Calculated properties

- Ga4TeSe3 (P3m1): SevenNet-0+D3(BJ) (machine-learned potential) heat of formation -0.50 eV per atom
- PbSe (F-43m): rev-vdW-DF2 heat of formation -0.31 eV per atom; vs expt.: PbSe (clausthalite, Fm-3m): formation enthalpy = -24.6 kcal/mol
- SrCaSn2O6 (P4/mmm): PBE theoretical density 5.619 g/cm^3, average nearest-neighbor distance 2.206 Å, lattice parameter a 4.085 Å, c lattice constant 8.168 Å, average distance from the Sn site to its 6 nearest neighbors 2.042 Å
- InI, 2D sheet: r2SCAN heat of formation -0.59 eV per atom
- Ca2ZrTiO6 (Pmm2): r2SCAN (remark: doubtful: it includes the strain energy of another functional's geometry) heat of formation -3.44 eV per atom
- WMoS2Se2 (R3m): r2SCAN+rVV10 calculated band gap 0.70 eV; vs expt.: WMoS2Se2 (alloy, P63/mmc): optical gap = 1.74 eV (nanostructure, UV-Vis absorbance)
- TiSi3C4 (P3m1): r2SCAN hole effective mass (harmonic mean over directions) 0.644 m_e
- Ni2Cu3 (C2/m): PBE V/N 11.5 A^3/atom
- Y2AuCuSb4 (P-4m2): PBEsol lattice parameter a 4.295 Å, c lattice constant 9.832 Å, theoretical density 8.473 g/cm^3, average nearest-neighbor distance 2.920 Å, shortest Cu–neighbor distance in the first coordination shell 2.756 Å, maximum distance from Cu to its first-shell neighbors 3.288 Å
- SnSi3CGe3 (Cm), +1.2% uniaxial strain along [001]: GFN1-xTB (tight binding) E_strain 0.926 meV atom⁻¹, uniaxial tensile stress (negative in compression) 1.175 GPa
- TiRuIrAl (P4mm), +3.6% biaxial strain in the (110) plane: PBE E_strain 43.14 meV atom⁻¹, avg. in-plane stress (+ = tension) 12.56 GPa
- Mg2GeSiO6 (Cc): PBEsol V/N 11.4 A^3/atom